According to HSE06 hybrid DFT, an In_Sb center in cubic CuPt6Sb in Fm-3m, #225 (on 1 of 4 sublattice sites) has a density of states within about 0.4 eV of the Fermi level of 0.530 states/eV per atom.
At the TM level, a cubic CoRuMnV(110) slab in F-43m, #216 (8.2 Å thick layer) (remark: doubtful) shows a magnetic moment of 1.03 μB per atom.
According to TM, an orthorhombic V5Ti(100) slab in Cmmm, #65 (8.6 Å thick layer) has a density of states within about 0.2 eV of the Fermi level of 1.606 states/eV per atom.
According to r2SCAN meta-GGA, Co substituting for Cu (site 3 of 3) in Pt6Cu5Al in C2/m (1 in 15) has a lattice constant a of 3.943 Å, a lattice constant b of 11.82 Å, a lattice constant c of 6.983 Å, a mean distance from the doped site to its 12 nearest neighbours of 2.674 Å and a change in volume per atom of 0.112 %.
At the r2SCAN meta-GGA level, a neutral Al-on-Co antisite (site 1 of 2) in Co2NiAl in I-4m2 (32-atom cell) shows a density of states within about 0.4 eV of the Fermi level of 0.761 states/eV per atom, a spin polarisation near the Fermi level of -53.73 %, a net spin moment of the cell of 23.5 μB and a largest spin moment on one atom of 1.804 μB.
At the DFT-LDA level, the (110) surface of Pd2InAl in P4/mmm (17.3 Å film) shows a density of states within about 0.2 eV of the Fermi level of 0.346 states/eV per atom.
According to PET-OMAD-S (machine-learned potential), orthorhombic Ir6LaSr2Si6 in Fmmm, #69 has a formation energy of -0.95 eV per atom.
According to HSE06 hybrid DFT, a tetragonal Nb4TiC4(001) slab in I4/m, #87 (8.9 Å thick layer) has a computed band gap of 0.00 eV.
At the PET-OMat-S (machine-learned potential) level, MoCo5Pt6 in Immm shows a volume of 13.7 Å³ per atom.
At the r2SCAN meta-GGA level, a neutral Cu vacancy (site 1 of 3) in Ba2Cu4SnSb3 in P-4m2 (30-atom cell) shows a density of states within about 0.4 eV of the Fermi level of 0.367 states/eV per atom.
According to DFT (PBEsol), a (001) surface slab of SnZnCa (~8 Å thick, indexed on the ordered crystal's axes) has a density of states within about 0.2 eV of the Fermi level of 0.281 states/eV per atom.
At the r2SCAN meta-GGA level, an Y_Sc center (site 2 of 2) in monoclinic Sc6As5Te in C2/m, #12 (on 1 of 18 sublattice sites) shows a substitution energy of -0.31 eV.
At the r2SCAN meta-GGA level, an orthorhombic HfNiAs2(001) slab in Pnma, #62 (13.0 Å thick layer) shows a work function of 4.85 eV.
According to rev-vdW-DF2, a Si_C center in trigonal Ta2CSeTe in P3m1, #156 (on 1 of 7 sublattice sites) has a substitution energy of 1.89 eV.
As measured, Nb (Im-3m) has a work function of 4.08 eV ((111) face). According to DFT (PBEsol), a cubic Nb(111) slab in Fd-3m, #227 (6.6 Å thick layer) has a work function of 4.49 eV.
At the HISS+SOC level, a tetragonal InLaO(100) slab in P4/nmm, #129 (8.1 Å thick layer) shows a work function of 2.85 eV.
At the DFT (PBEsol) level, the (010) surface of Sc4HfN5 in Immm (4.5 Å film) shows a surface energy of 1.52 J/m².
At the DFT (PBEsol) level, a (11-20) film of ScTlGeCl6 (about 10 Å thick (on the ordered crystal's own axes), with Br for the outermost Cl) shows a computed smallest direct gap of 2.955 eV.
At the r2SCAN meta-GGA level, a monoclinic CoLaN3(010) slab in C2/m, #12 (4.0 Å thick layer) shows a surface energy of 0.73 J/m².
According to HSE06 hybrid DFT, a tetragonal Pt2MnZr(100) slab in I4/mmm, #139 (6.0 Å thick layer) has a computed band gap of 0.00 eV.
At the DFT (PBEsol) level, a monoclinic RhLaGe(001) slab in C2/m, #12 (20.7 Å thick layer) shows a work function of 2.54 eV.
According to DFT-LDA, the (010) surface of Ta2Co3Cu3 in Cm (3.6 Å film) (remark: doubtful: it includes the strain energy of another functional's geometry) has a surface energy of 2.93 J/m².
At the r²SCAN+rVV10 level, orthorhombic ZnNi2Sc2 in Immm, #71 shows a formation energy of -0.50 eV per atom.
At the HSE06 hybrid DFT level, Hf substituting for Ti in TiNb2Al2 in P4/mbm (1 in 6) shows a substitution energy of -0.19 eV.